CdI2-type CoBr₂ was studied in optB86b-vdW, where its isotropic shear modulus equals 11.3 GPa, its isotropic Young's modulus equals 29.5 GPa, its isotropic Poisson's ratio equals 0.303, its elastic constant C11 equals 59.5 GPa, its elastic constant C12 equals 29.0 GPa and its elastic constant C13 equals 10.3 GPa.
ilmenite TiNiO₃ was studied in LAK, where its formation energy equals -2.61 eV per atom. As measured, it has a formation enthalpy of -1202 kJ/mol (298 K, Kubaschewski's thermochemical tables).
Within r2SCANh, GdRh2 in Fd-3m is found to have a formation energy of -0.78 eV per atom. When GdRh2 (Fd-3m) is measured, the formation enthalpy is -196 kJ/mol (give or take 0.017, by direct synthesis calorimetry).
ScSmO₃ in Pnma was studied in B3LYP, where its formation energy equals -3.84 eV per atom.
Within revPBE+D3, A15 Cr₃Si is found to have a volume of 11.0 Å³ per atom. As measured, it has a volume of 11.81 Å³/atom (diffraction).
Within DD-r2SCANH, Pr₂Te₄O₁₁ in C2/c (r²SCAN-relaxed geometry) (remark: 4f levels left out) is found to have a computed band gap of 5.57 eV.
B2 IrY in Pm3̄m was studied in LAK, where its spin moment of Ir equals 0.60 μB.
Within HSEsol, half-Heusler NiMnSb is found to have a net magnetic moment of 1.38 μB per atom. As measured, it has a saturation moment per atom of 1.34 μB (polycrystal, 5 K, SQUID magnetometry).
rutile TiO₂ was studied in GGA-PBEsol, where its lattice constant c equals 2.938 Å. As measured, it has a = 4.594, c = 2.962 Å (rutile).
Cs3Sb2Br9 in P-3m1 was studied in r2SCAN+D4, where its lattice constant a equals 7.906 Å and its lattice constant c equals 9.736 Å. Experimentally, it has a = 7.902, c = 9.712 Å (layered vacancy-ordered perovskite, 300 K, powder XRD).
eulytite (Bi₄Si₃O₁₂) was studied in HSE06+D3, where its electronic permittivity equals 3.79.
Mn₂SrAs₂ in P3̄m1 was studied in r2SCAN+D4, where its formation energy equals -0.94 eV per atom.
Within HSE06 with spin-orbit coupling, Ba2GaSe4 in P21/c (on the r2SCAN+rVV10 structure) is found to have a computed least direct gap of 1.89 eV. Experimentally, Ba2GaSe4 (P21/c) has a band gap of 1.63 eV (UV/vis/NIR diffuse reflectance).
Within vdW-DF3-opt2, AuLaSb₂ in P4/nmm is found to have a lattice constant a of 4.467 Å and a lattice constant c of 10.403 Å. In the lab, it shows a = 4.436, c = 10.432 Å (diffraction).
Within r2SCAN+D4, hexagonal perovskite Nb₄Ba₅O₁₅ is found to have a lattice constant a of 5.799 Å and a lattice constant c of 11.787 Å. As measured, it has a = 5.795, c = 11.788 Å (298 K, diffraction).
alpha-NbO₂ in I4₁/a was studied in PBE0, where its bulk modulus equals 243 GPa. Experimentally, it has a bulk modulus of 235 GPa.
Within r2SCAN0, VMgLiO₄ in Cmcm is found to have a computed least direct gap of 6.47 eV. Measurements on VMgLiO4 (Cmcm) find a band gap of 3.43 eV (powder, UV-Vis diffuse reflectance).
AlSb in F4̄3m was studied in r2SCANh (remark: of the electrons alone, at long wavelengths), where its refractive index equals 3.11 and its birefringence equals 0.000. Experiment gives it a refractive index of 3.5 (at the band-gap energy).
skutterudite Ru₄CeSb₁₂ was studied in rVV10, where its isotropic shear modulus equals 51.7 GPa, its isotropic Young's modulus equals 129 GPa, its isotropic Poisson's ratio equals 0.253, its elastic constant C11 equals 180 GPa, its elastic constant C12 equals 40.9 GPa and its elastic constant C13 equals 40.9 GPa. When it is measured, the C11 is 155 GPa (filled skutterudite, single crystal, 4.2 K, ultrasonic phase comparison).
Within r2SCAN with independent particles and HSE06's gap, where absorption reaches 1 per μm, T′-CuNd₂O₄ (r²SCAN-relaxed geometry) (remark: by direct transitions alone, 0.79 eV above the indirect gap; 4f levels left out) is found to have a computed optical gap of 3.13 eV.
Within optB88-vdW, dimorphite (As₄S₃) is found to have an isotropic shear modulus of 5.22 GPa, an isotropic Young's modulus of 13.5 GPa, an isotropic Poisson's ratio of 0.290, an elastic constant C11 of 18.3 GPa, an elastic constant C12 of 8.4 GPa and an elastic constant C13 of 7.7 GPa.
C15 Rh₂Lu in Fd3̄m was studied in r2SCANh, where its lattice constant a equals 7.398 Å. In the lab, Rh2Lu (Fd-3m) shows a = 7.422 Å (diffraction).
GaZrPd₂ in Fm3̄m was studied in DFT-LDA, where its lattice constant a equals 6.315 Å. In the lab, it shows a = 6.375 Å (polycrystal, powder XRD).
zabuyelite (Li2CO3) in C2/c was studied in r2SCAN0 (remark: of the electrons alone, at long wavelengths), where its refractive index equals 1.50 and its birefringence equals 0.129. In experiments on it, the refractive index is 1.43 (monoclinic, at 589 nm, lower of two listed values).
Within BEEF-vdW, with its ensemble's spread, MoBr3 in Pmmn is found to have a formation energy of -0.60 eV per atom. Experiment gives MoBr3 (phase not stated) a formation enthalpy of -284 kJ/mol, or -0.736 eV/atom (298 K).
gamma-CuI was studied in r2SCAN+D4, where its bulk modulus equals 46 GPa. As measured, it has a bulk modulus of 36.6 GPa (powder, high-pressure neutron diffraction).
Within vdW-DF-cx, Yb2Ti2O7 in Fd-3m is found to have a volume of 11.4 Å³ per atom. In experiments on it, the volume is 11.68 Å³/atom (diffraction).
mullite-type Fe₄Bi₂O₉ was studied in vdW-DF-cx, where its spin moment of Fe equals 3.44 μB and its spin moment of O equals 0.34 μB. In experiments on it, the ordered moment is 3.52 μB (single crystal, for Fe, 15 K, single-crystal neutron diffraction).
In₂Zn₂S₅ in R3m was studied in DFT-LDA, where its lattice constant a equals 3.814 Å and its lattice constant c equals 44.795 Å. In experiments on In2Zn2S5 (R3m), a = 3.85, c = 46.27 Å (diffraction).
Within vdW-DF3-opt2, NaCl-type SrSe is found to have a computed least direct gap of 2.69 eV. Experiment gives it a smallest direct gap of 4.47 eV (NaCl structure, 2 K, at X).
CrOCl in Pmmn was studied in GGA-PBEsol, where its spin moment of Cr equals 2.31 μB.
Within GGA-PBE, KEuGeS4 in P21 is found to have a formation energy of -1.12 eV per atom.